crystal  symmetry  system  expt.  method  result
Li2NiW2O8  P-1  +2% biaxial strain in the (010) plane  -  PBE  theoretical band gap 1.07 eV
MnP-type PdGe  No. 62  under uniaxial strain of +1% in the [100] direction  PdGe (Pnma): a = 5.8, b = 3.5 Å (powder, X-ray diffraction, on the paper's own axes)  PBE  cell length a 5.893 Å; b-axis lattice constant 3.551 Å; c-axis lattice parameter 6.335 Å; density 8.971 g/cm³; average nearest-neighbour interatomic distance 2.523 Å; minimum first-shell distance around Ge 2.523 Å